First-principles data

MnPtIrO6 (P-31c)
functional: HSE06
sizes of the largest moments within atomic spheres (Mn): 4.01 μB
sizes of the largest moments within atomic spheres (Ir): 1.00 μB
sizes of the largest moments within atomic spheres (O): 0.17 μB

Ca2Ni3Sn5 (Cmc2_1)
functional: r²SCAN
mean Bader basin volume (Ca): 13.4 Å³
mean Bader basin volume (Ni): 17.3 Å³
mean Bader basin volume (Sn): 24.8 Å³

BiI2Cl (C2/m)
functional: HSE06
calculated band gap: 2.86 eV

Ca6Mg23 (Fm-3m)
functional: r²SCAN
nearest neighbours (Mg–Mg): 2.97 Å
nearest neighbours (Ca–Mg): 3.57 Å

LaPtH5 (C2/c)
functional: HSE06
calculated band gap with spin-orbit coupling: 0.00 eV

InMoO4 (Cmmm)
functional: r²SCAN+U
hole mass (along c): 0.68 m_e
hole mass (along b): 2.1 m_e
hole mass (along a): 3.9 m_e

CrGe2Br6 (C2/m)
functional: r²SCAN+U+rVV10
calculated least direct gap: 1.11 eV

Pd5PbSi (P4/mmm)
functional: r²SCAN
interband ε2 (0.5 eV): 23
interband ε2 (0.75 eV): 67
interband ε2 (1 eV): 61
interband ε2 (1.25 eV): 50
interband ε2 (1.5 eV): 42
interband ε2 (2 eV): 21

Ca8InGa2 (C2/m)
functional: r²SCAN
elastic constant (C46): -2.1 GPa

CoCrF5 (Immm)
functional: r²SCAN+U
mean Bader basin volume (Co): 10.3 Å³
mean Bader basin volume (Cr): 7.3 Å³
mean Bader basin volume (F): 14.2 Å³

Mg4Rh2In3 (C2/m)
functional: r²SCAN
calculated band gap: 0.00 eV

Sr2PbF8 (Cm)
functional: r²SCAN
mean Bader charge (Sr): 1.75 e
mean Bader charge (Pb): 2.53 e
mean Bader charge (F): -0.75 e

AcAlSeO6 (P312)
functional: r²SCAN shifted to the HSE06 gap
refractive index at long wavelengths: 1.85
electronic permittivity: 3.41
refractive index at 589 nm: 1.87
birefringence at long wavelengths: 0.007
birefringence at 589 nm: 0.006
Abbe number: 49

Sr2Pt3Al5 (Ibam)
functional: r²SCAN
calculated band gap: 0.00 eV

MnFeOTe (P2_1/m)
functional: r²SCAN
mean Bader basin volume (Mn): 12.7 Å³
mean Bader basin volume (Fe): 12.6 Å³
mean Bader basin volume (O): 13.5 Å³
mean Bader basin volume (Te): 37.3 Å³

Zr2Nb2Rh (I4/mmm)
functional: r²SCAN
bulk modulus: 153 GPa

Dy2NiAs2 (P63/mmc)
functional: r²SCAN
energy of formation: -1.43 eV/atom

GaTaO4 (gallium tantalate) (Pna2_1)
functional: HSE06
calculated band gap: 4.90 eV
observed: GaTaO4 (P2/c): band gap = 4.61 eV (powder, diffuse reflectance)

La3AgGeS7 (P6_3)
functional: r²SCAN shifted to the HSE06 gap
onset of direct absorption at 1 per μm: 3.23 eV
calculated onset above band gap: 0.41 eV
onset of direct absorption at 10 per μm: 3.63 eV
direct absorption at 589 nm: 0.00 per μm
efficiency of an ideal solar cell 0.5 μm thick by direct absorption: 2.8 %

BaGd2Mn2O7 (P4_2/mnm)
functional: r²SCAN+U
absorption of a small sphere in water (400 to 700 nm): 10 μm²/μm³
absorption of a small sphere in water (700 to 1350 nm): 16 μm²/μm³

HfTa3Cr8 (P3m1)
functional: r²SCAN
permittivity at 633 nm (ε1): 9.1
permittivity at 633 nm (ε2): 39

YTi2Nb (P4/mmm)
functional: r²SCAN
nearest neighbours (Ti–Ti): 2.80 Å
nearest neighbours (Ti–Nb): 2.81 Å
nearest neighbours (Y–Ti): 3.25 Å

HfTaNb2C4 (P2/m)
functional: r²SCAN
energy of formation: -0.78 eV/atom

Hf4NiSi (I422)
functional: r²SCAN
quadrupole coupling size (Ni): 14.3 MHz
highest NQR line (Ni): 7.13 MHz
field gradient Vzz (Si): 3.42 ×10²¹ V/m²
field gradient's asymmetry (Si): 0.00